Computed values

Calculations on Na2Sb2Th (P-3m1, No. 164) (+2.25% shear strain between [1-100] and [11-20]) with HSE06 yield a hole mass (harmonic mean over directions) of 0.332 m_e, an energy relative to the unstrained cell of 1.216 meV/atom and a shear stress of 0.549 GPa. Calculations on Ra4SrTe5 (R-3m, No. 166) with PBEsol yield a volume of 43.6 Å³ per atom. Calculations on tetragonal FeMoO6Sr2 (I4/m, No. 87) with PBEsol yield a volume of 12.1 Å³ per atom. In the lab, FeMoO6Sr2 (I4/mmm) shows a volume of 12.28 Å³/atom (diffraction). With r2SCAN, we obtain for Lu4N4PdPt (Cmmm, No. 65) a density of states within about 0.2 eV of the Fermi level of 0.071 states/eV per atom. With HSE06, we obtain for Cl3CsV (P63/mmc, No. 194) (+0.5% biaxial strain in the (0001) plane) (remark: doubtful: the run may have ended in a false, metastable or unconverged electronic or spin state) a largest spin moment on one atom of 2.093 μB. When unstrained Cl3CsV (CsNiCl3 type, P63/mmc) is measured, the ordered moment is 1.97 μB (for V). With r²SCANh, we obtain for In5AlB2N8 (P3m1) (at 3 GPa) a computed band gap of 0.81 eV. Calculations on AlHgInSe2Te2 (C2, No. 5) with HSE06 yield a mean electron effective mass of 0.16 electron masses. With HSE06, we obtain for As3In5PSb (Imm2, No. 44) a volume of 29.1 Å³ per atom. Calculations on S2Te2Y3 (C2/m, No. 12) with r2SCAN (remark: doubtful: it includes the strain energy of another functional's geometry) yield a formation energy of -2.00 eV per atom. With r2SCAN, we obtain for CaFeO6RaSr (F-43m, No. 216) a formation energy of -2.32 eV per atom. Calculations on A15 Nb3Sn (Pm-3n, No. 223) with PBEsol yield a volume of 18.1 Å³ per atom. Experimentally, Nb3Sn (Pm-3n) has a volume of 18.33 Å³/atom (diffraction). With r2SCAN, we obtain for Ga2Al4N3As3 (P3m1) a volume of 16.2 Å³ per atom. Calculations on ordered In0.5Al0.5Se (I-42d, No. 122) (at 1 GPa) with GLLB-SC yield a hole mass (harmonic mean over directions) of 0.479 m_e. With r2SCAN, we obtain for Zn3CdHgSeTe4 (Pm) (+3% uniaxial strain along [010]) an energy relative to the unstrained cell of 4.120 meV/atom and a uniaxial stress, positive in tension of 1.464 GPa. With LDA, we obtain for BrCd2I11Pb4 (Pm, No. 6) (remark: doubtful) a mean electron effective mass of 0.69 electron masses. Calculations on EuMg5 (P6/mmm, No. 191) with HSE06 yield a density of states within about 0.2 eV of the Fermi level of 0.522 states/eV per atom, a spin polarisation near the Fermi level of -4.50 % and a largest spin moment on one atom of 7.059 μB. Calculations on CuHgLiS4Si (I-4, No. 82) with SCAN yield a computed band gap of 1.16 eV. With HSE06, we obtain for RbPrCdSe3 (Cmcm) (remark: doubtful) a computed band gap of 2.95 eV. Calculations on B2Fe3In2 (Cmmm, No. 65) (no spin) with PBEsol yield a computed band gap of 0.00 eV. Calculations on NNbTi3 (Pm-3m, No. 221) with MS0 yield a formation energy of -0.78 eV per atom. With HSE06+D3, we obtain for HfZrSeO5 (Pm) (-1.5% uniaxial strain along [010], other dimensions held) a computed band gap of 1.79 eV. Calculations on CsCl-type CaO (at 4 GPa) with HSE06 yield a lattice constant a of 2.884 Å, a density of 3.884 g/cm³, a mean distance to the nearest neighbour of 2.497 Å, a shortest distance from Ca to its first shell of neighbours of 2.497 Å, a longest distance from Ca to its first shell of neighbours of 2.497 Å and a change in volume of -3.130 %. In the lab, CaO (Fm-3m) at ambient pressure shows a density of 3.35 g/cm³ (theoretical (fully dense)). Calculations on S2SeTeZn4 (Pm, No. 6) (-2.4% biaxial strain in the (001) plane) with r2SCAN yield a mean electron effective mass of 0.19 electron masses. With HSE06, we obtain for CaMg2Pt (Cmcm, No. 63) (remark: doubtful: it includes the strain energy of another functional's geometry) a formation energy of -0.70 eV per atom. Calculations on Sc4In3N7 (I4/mmm) (I4/mmm order with 57% unlike pairs) with PET-OMat-S+D3(BJ) (machine-learned potential) yield an elastic Debye temperature of 639.3 K. With GAM, we obtain for BaCaCu4O6 (Pmm2, No. 25) (remark: doubtful: it includes the strain energy of another functional's geometry) a formation energy of -1.02 eV per atom. With r²SCAN+rVV10, we obtain for ClH2La (R-3m, No. 166) a mean electron effective mass of 2.49 electron masses. With HSE06, we obtain for BaNbS3 (Pm-3m, No. 221) (+1.5% biaxial strain in the (001) plane) a computed band gap of 0.00 eV. With PET-OMat-S+D3(BJ) (machine-learned potential), we obtain for Al4C2SSe (I-4, No. 82) a formation energy of -0.53 eV per atom. With r2SCAN, we obtain for C4V3W (P4/mmm, No. 123) a volume of 9.3 Å³ per atom. With PBEsol, we obtain for CuNiSn8 (C222, No. 21) (remark: doubtful) a density of states within about 0.2 eV of the Fermi level of 0.390 states/eV per atom. Calculations on SSbSc4SeTe (P2/m, No. 10) with rSCAN yield a density of states within about 0.2 eV of the Fermi level of 0.487 states/eV per atom.